Computed values

EuC2 in I4/mmm
functional: PBEsol+U+SOC
density of states within about 0.2 eV of the Fermi level: 0.615 states/eV per atom
largest spin moment on one atom: 6.501 μB
largest orbital moment on one atom, in size: 0.022 μB

HfNbTi2N2 in Pm
functional: HSE06
density of states within about 0.2 eV of the Fermi level: 0.336 states/eV per atom

CrAl in Cmcm
functional: r²SCAN
density of states within about 0.2 eV of the Fermi level: 0.726 states/eV per atom
mean Fermi velocity: 2.698 10⁵ m/s
spin polarisation near the Fermi level: 35.05 %
largest spin moment on one atom: 1.078 μB

CoSn4 in Ccce, keeping the AuSn4 lattice
functional: r²SCAN
remark: doubtful
density of states within about 0.2 eV of the Fermi level: 0.633 states/eV per atom

L10 ZnPt
functional: WC
density of states within about 0.2 eV of the Fermi level: 0.222 states/eV per atom
mean Fermi velocity: 10.99 10⁵ m/s

Ti2NAs in P63/mmc
functional: r²SCAN
density of states within about 0.2 eV of the Fermi level: 0.334 states/eV per atom

ReB2-type RuB2, [0001] axis strained uniaxially by +1%
functional: r²SCAN-L
density of states within about 0.2 eV of the Fermi level: 0.395 states/eV per atom
energy relative to the unstrained cell: 1.889 meV/atom
uniaxial stress, positive in tension: 7.076 GPa

AuPbBi in P3m1, keeping the AuSnBi lattice
functional: LDA
density of states within about 0.2 eV of the Fermi level: 0.459 states/eV per atom
mean Fermi velocity: 11.22 10⁵ m/s

Co3Al in Fm-3m
functional: AM05
density of states within about 0.2 eV of the Fermi level: 1.339 states/eV per atom
mean Fermi velocity: 1.896 10⁵ m/s
spin polarisation near the Fermi level: -65.59 %
largest spin moment on one atom: 1.613 μB

Ta2Nb2Pt in Cm, +3.6% uniaxial strain along [010], other dimensions held
functional: r²SCAN
density of states within about 0.2 eV of the Fermi level: 0.779 states/eV per atom
energy relative to the unstrained cell: 19.12 meV/atom
uniaxial stress, positive in tension: 9.425 GPa

Sr2Cr3As2O2 in I-4m2, pressurized to 8 GPa
functional: HISS
density of states within about 0.2 eV of the Fermi level: 0.178 states/eV per atom
spin polarisation near the Fermi level: 1.22 %
largest spin moment on one atom: 3.773 μB
experiment: Sr2Cr3As2O2 (I4/mmm) at ambient pressure: ordered moment 3.1 μB (for Cr, 4 K, neutron powder diffraction)

WRuNi2 in I4/mmm
functional: r²SCAN
density of states within about 0.2 eV of the Fermi level: 1.063 states/eV per atom
mean Fermi velocity: 2.502 10⁵ m/s
Drude plasma energy (mean over directions): 4.198 eV
Drude plasma energy (in the basal plane): 4.182 eV
Drude plasma energy (along c): 4.229 eV
resistivity times mean free path, ρλ (mean over directions): 9.412 10⁻¹⁶ Ω m²

Ti4Si2CN in P-3m1
functional: LDA
density of states within about 0.2 eV of the Fermi level: 0.413 states/eV per atom

NbTiGe in P-62m
functional: TM
remark: doubtful: the average over energy may be far from the value at the Fermi level itself, and can even change the other way
density of states within about 0.2 eV of the Fermi level: 0.730 states/eV per atom

bcc Cu
functional: LDA
density of states within about 0.2 eV of the Fermi level: 0.299 states/eV per atom
mean Fermi velocity: 11.01 10⁵ m/s

W2IrNi in Pmm2
functional: BEEF-vdW
density of states within about 0.2 eV of the Fermi level: 0.677 states/eV per atom
mean Fermi velocity: 4.146 10⁵ m/s

A15 Ta3Au, [001] axis strained uniaxially by +1%
functional: HSE12s
density of states within about 0.2 eV of the Fermi level: 1.125 states/eV per atom
energy relative to the unstrained cell: 1.926 meV/atom
uniaxial stress, positive in tension: 3.667 GPa

TiCu5 in Cmmm
functional: vdW-DF-C09
density of states within about 0.2 eV of the Fermi level: 0.768 states/eV per atom

Zr4PdZn in Cmmm
functional: r²SCAN
density of states within about 0.2 eV of the Fermi level: 0.540 states/eV per atom
Drude plasma energy (mean over directions): 2.871 eV
resistivity times mean free path, ρλ (mean over directions): 24.32 10⁻¹⁶ Ω m²

PtRh2 in Cmcm
functional: r²SCAN
density of states within about 0.2 eV of the Fermi level: 1.821 states/eV per atom
Drude plasma energy (mean over directions): 7.082 eV
resistivity times mean free path, ρλ (mean over directions): 4.147 10⁻¹⁶ Ω m²

TaZr2 in P6/mmm
functional: LDA
density of states within about 0.2 eV of the Fermi level: 1.225 states/eV per atom
mean Fermi velocity: 3.371 10⁵ m/s
shear modulus (Hill average): 33.88 GPa
Young's modulus (Hill average): 93.95 GPa
elastic constant C11: 193.9 GPa
elastic constant C12: 136.1 GPa

In2AsSb in R-3m
functional: LDA
density of states within about 0.2 eV of the Fermi level: 0.508 states/eV per atom
mean Fermi velocity: 8.589 10⁵ m/s

D022 VNi3 in I4/mmm
functional: r²SCAN+rVV10
density of states within about 0.2 eV of the Fermi level: 0.607 states/eV per atom
mean Fermi velocity: 2.935 10⁵ m/s
Drude plasma energy (mean over directions): 3.924 eV
Drude plasma energy (in the basal plane): 3.903 eV
Drude plasma energy (along c): 3.965 eV
resistivity times mean free path, ρλ (mean over directions): 12.09 10⁻¹⁶ Ω m²

WPd2 in Immm
functional: LDA
density of states within about 0.2 eV of the Fermi level: 0.564 states/eV per atom
mean Fermi velocity: 5.017 10⁵ m/s
shear modulus (Hill average): 128.7 GPa
Young's modulus (Hill average): 336.4 GPa
Poisson's ratio (Hill average): 0.307
longitudinal speed of sound in a polycrystal: 5.478 km/s